{"compound": "TiCo3B", "space_group": "Pm-3m", "method": "BEEF-vdW", "remark": "without LO-TO splitting", "ω_max(Γ) [cm^-1]": 727}
{"compound": "tetragonal KCl₂F", "space_group": "No. 123", "system": "at the lattice parameters of RbCl₂F", "method": "DFT-LDA", "remark": "without LO-TO splitting", "ω_max(Γ) [cm^-1]": 450}
{"compound": "rhombohedral KInO₂", "space_group": "No. 166", "system": "at the lattice parameters of KLuO₂", "method": "DFT (PBEsol)", "remark": "without LO-TO splitting", "ω_max(Γ) [cm^-1]": 446}
{"compound": "tetragonal Ta₂W₂Mo", "space_group": "No. 107", "method": "SevenNet-l3i5 (machine-learned potential)", "remark": "without LO-TO splitting", "ω_max(Γ) [cm^-1]": 205}
{"compound": "CdHg3Te4", "space_group": "I-42m", "system": "+2.25% shear strain between [001] and [110]", "method": "Stillinger-Weber (force field)", "remark": "without LO-TO splitting", "ω_max(Γ) [cm^-1]": 187}
{"compound": "rhombohedral Li₂HfI₆", "space_group": "No. 148", "method": "PET-OMAD-S+D3(BJ) (machine-learned potential)", "remark": "without LO-TO splitting", "ω_max(Γ) [cm^-1]": 274}
{"compound": "Nb2MoZn", "space_group": "P4/mmm", "system": "-1.5% uniaxial strain along [110]", "method": "BEEF-vdW", "remark": "without LO-TO splitting", "ω_max(Γ) [cm^-1]": 246}
{"compound": "orthorhombic Ti₃W₂Zn", "space_group": "No. 65", "method": "DFT (PBEsol)", "remark": "without LO-TO splitting", "ω_max(Γ) [cm^-1]": 273}
{"compound": "rhombohedral CsAuCl₆", "space_group": "No. 148", "method": "PET-MAD-S 1.6 (machine-learned potential)", "remark": "without LO-TO splitting", "ω_max(Γ) [cm^-1]": 336}
{"compound": "orthorhombic Mg₂Zn₂S₃Te", "space_group": "No. 38", "system": "3 GPa", "method": "hybrid DFT (HSE06)", "remark": "without LO-TO splitting", "ω_max(Γ) [cm^-1]": 409}
{"compound": "tetragonal CaFe₂S₄", "space_group": "No. 87", "method": "DFT (r2SCAN)", "remark": "without LO-TO splitting", "ω_max(Γ) [cm^-1]": 391}
{"compound": "orthorhombic Pt₂PdGa", "space_group": "No. 69", "method": "DFT (PBEsol)", "remark": "without LO-TO splitting", "ω_max(Γ) [cm^-1]": 238}
{"compound": "monoclinic TiSn₂Se₆", "space_group": "No. 12", "method": "DFT-LDA", "remark": "without LO-TO splitting", "ω_max(Γ) [cm^-1]": 271}
{"compound": "tetragonal EuIn₂O₄I", "space_group": "No. 123", "method": "MACE-MPA-0 (machine-learned potential)", "remark": "without LO-TO splitting", "ω_max(Γ) [cm^-1]": 525}
{"compound": "monoclinic TiRhCu", "space_group": "No. 15", "method": "DFT (r2SCAN)", "remark": "without LO-TO splitting", "ω_max(Γ) [cm^-1]": 285}
{"compound": "orthorhombic NbWRhCu", "space_group": "No. 25", "method": "DFT (PBEsol)", "remark": "without LO-TO splitting", "ω_max(Γ) [cm^-1]": 241}
{"compound": "SrInAlGe2", "space_group": "P3m1", "method": "MACE-MPA-0 (machine-learned potential)", "remark": "without LO-TO splitting", "ω_max(Γ) [cm^-1]": 212}
{"compound": "tetragonal InSb", "space_group": "No. 129", "method": "rVV10", "remark": "without LO-TO splitting", "ω_max(Γ) [cm^-1]": 138, "measured": "InSb (zincblende, F-43m): highest zone-centre phonon = 179.6 cm⁻¹ (300 K, polarized micro-Raman)"}
{"compound": "MgAcSnBr", "space_group": "R-3m", "method": "HSE06+D3(BJ)", "remark": "without LO-TO splitting", "ω_max(Γ) [cm^-1]": 257}
{"compound": "In2Ga2AlAs5", "space_group": "I-4m2", "system": "-1.6% biaxial strain in the (001) plane", "method": "hybrid DFT (HSE06)", "remark": "without LO-TO splitting", "ω_max(Γ) [cm^-1]": 380}
{"compound": "rhombohedral ZrS₂", "space_group": "No. 166", "system": "under biaxial strain of -0.5% in the (0001) plane", "method": "r²SCAN+D3(BJ)", "remark": "without LO-TO splitting", "ω_max(Γ) [cm^-1]": 357, "measured": "unstrained ZrS2 (P-3m1): highest zone-centre phonon = 335 cm⁻¹ (Raman at room temperature)"}
{"compound": "monoclinic Ba₂MgIn₃", "space_group": "No. 8", "method": "hybrid DFT (HSE06)", "remark": "without LO-TO splitting", "ω_max(Γ) [cm^-1]": 215}
{"compound": "monoclinic Hf₄S₅Te₃", "space_group": "No. 6", "system": "+0.8% strain applied along the [100] axis", "method": "rVV10", "remark": "without LO-TO splitting", "ω_max(Γ) [cm^-1]": 300}
{"compound": "tetragonal BaSr₂CaPt", "space_group": "No. 123", "method": "AM05", "remark": "without LO-TO splitting", "ω_max(Γ) [cm^-1]": 181}
{"compound": "ScInS3", "space_group": "P21/m", "system": "-0.75% uniaxial strain along [010]", "method": "PET-OMat-S+D3(BJ) (machine-learned potential)", "remark": "without LO-TO splitting", "ω_max(Γ) [cm^-1]": 364}
{"compound": "LaTeO3F", "space_group": "P-1", "system": "+0.5% uniaxial strain along [100]", "method": "DFT (PBEsol)", "remark": "without LO-TO splitting", "ω_max(Γ) [cm^-1]": 760}
{"compound": "cubic MgGa₂Se₄", "space_group": "No. 227", "method": "AM05", "remark": "without LO-TO splitting", "ω_max(Γ) [cm^-1]": 279}
{"compound": "tetragonal GaAl₄As₄Sb", "space_group": "No. 119", "method": "DFT (r2SCAN)", "remark": "without LO-TO splitting", "ω_max(Γ) [cm^-1]": 382}
{"compound": "NaLi2MoF6", "space_group": "R-3", "system": "+1.5% uniaxial strain along [0001]", "method": "MACE-MPA-0 (machine-learned potential)", "remark": "without LO-TO splitting", "ω_max(Γ) [cm^-1]": 496}
{"compound": "hexagonal Hf₂GaC", "space_group": "No. 194", "method": "DFT (r2SCAN)", "remark": "without LO-TO splitting", "ω_max(Γ) [cm^-1]": 596}
{"compound": "trigonal TiSnS₄", "space_group": "No. 156", "system": "under biaxial strain of -3% in the (0001) plane", "method": "rVV10", "remark": "without LO-TO splitting", "ω_max(Γ) [cm^-1]": 372}
{"compound": "LaCuAl3", "space_group": "I4mm", "method": "PET-OMat-S (machine-learned potential)", "remark": "without LO-TO splitting", "ω_max(Γ) [cm^-1]": 321}